We ran r²SCAN+U on the (1-11) surface of Al3VO6 in P-1 and found that its E$_{surf}$ is 1.70 J m-2.
We ran r²SCAN+rVV10 on the (001) surface of KRh2Sb2 in I4/mmm and found that its vacuum work function is 1.44 eV.
When NiAu$_{31}$Tl$_{15}$PbSb$_2$As$_2$P$_{28}$ in No. 6 is calculated with DFT (LDA), the net spin moment is 0.00 μB per atom.
When Lu$_5$MgAl$_5$SiO$_{18}$ in No. 2 is calculated with DFT-r2SCAN, the average volume per atom is 9.7 Å³ per atom.
We ran DFT-r2SCAN on Sr$_2$Mg$_2$As$_2$Se in No. 166 and found that its calculated energy gap is 1.84 eV.
Experiment gives Sr2TiO4 (I4/mmm) a band gap of 3.52 eV (powder, 295 K, diffuse reflectance). When Ruddlesden-Popper Sr$_2$TiO$_4$ is calculated with r²SCANh, the calculated energy gap is 3.30 eV.
We ran DFT-r2SCAN on Ca17AuMo5ReO36 in P1 and found that its E$_f$ is -2.81 eV atom⁻¹.
We ran a learned potential, on a structure that the potential relaxed and DFT didn't on zirconium platinum gold carbide (Zr$_{30}$PtAu$_{11}$C$_{27}$) in No. 147 and found that its volume after relaxation with a machine-learning interatomic potential instead of DFT is 13.99 Å³ per atom, its E$_f$ (MLIP energy and geometry, not DFT-relaxed) is -0.849 eV atom⁻¹ and its MLIP energy above competing phases (MLIP-relaxed structure, no DFT relaxation) is 64 meV/atom.
We ran r²SCAN+rVV10 on calcium aluminum arsenide (Ca$_3$Al$_2$As$_4$) in No. 58 and found that its average volume per atom is 23.8 Å³ per atom.
When Na$_2$Zr$_3$O$_2$N$_2$ in No. 164 is calculated with r²SCAN+rVV10, the mass per unit volume is 4.97 g/cm^3, the energy relative to competing phases is 78 meV/atom, the cohesive energy is 6.05 eV atom⁻¹ and the N(E$_F$) is 0.30 per eV per atom.
When TlCu$_{12}$In$_6$Al$_5$S$_{24}$ in No. 5 (light: sun, lifetime: 1, gap: own, bands: semilocal) is calculated with r²SCANh, with r²SCAN's spin-orbit correction, the calculated band gap E$_g$ in the photovoltaic cell is 1.49 eV.
When the (116) surface of CaPd9Hg2 in I4/mmm is calculated with DFT-r2SCAN, the vacuum work function is 4.48 eV.